Formula & Space group & Theory & Remark & Result & experimental value \\
\hline
Y$_{3}$Ga$_{5}$O$_{12}$ (yttrium gallium garnet) & Ia-3d & GGA-PBE & - & lattice constant a 12.412 Å & a = 12.27 Å (garnet) \\
xenotime holmium orthophosphate & - & revPBE+D3 & the highest of several in any direction & LO phonon at Γ 1155 cm⁻¹ & - \\
BaTm$_{2}$ZnO$_{5}$ & Pnma & PBE0 & of the electrons alone, at long wavelengths & refractive index 1.98; birefringence 0.0120 & - \\
monoclinic CuF2 & P21/c & r2SCAN+rVV10 & - & formation energy -1.9 eV/atom & formation enthalpy = -542.7 kJ/mol (298 K) \\
monazite-type strontium chromate & - & RPBE & - & volume 16 Å³/atom & volume = 14.26 Å³/atom (diffraction) \\
Sr$_{4}$V$_{2}$O$_{4}$(Se$_{2}$O$_{5}$)(SeO$_{3}$)$_{4}$ & Fdd2 & r2SCAN+D4 & - & volume 15 Å³/atom & volume = 14.90 Å³/atom (296 K, diffraction) \\
alpha-iron(III) oxide & R-3c & revTPSS & - & isotropic shear modulus 77.0 GPa; isotropic Young's modulus 203 GPa; isotropic Poisson's ratio 0.319; elastic constant C11 305 GPa; elastic constant C12 145 GPa; elastic constant C13 128 GPa & shear modulus = 93 GPa (trigonal, polycrystal, 293 K), Young's modulus = 228 GPa (298 K), Poisson's ratio = 0.311 (298 K), C11 = 355.9 GPa (single crystal, 298 K, ultrasonic) \\
LaAl & Cmcm & r2SCANh & - & lattice constant a 9.452 Å; lattice constant b 7.809 Å; lattice constant c 5.757 Å & - \\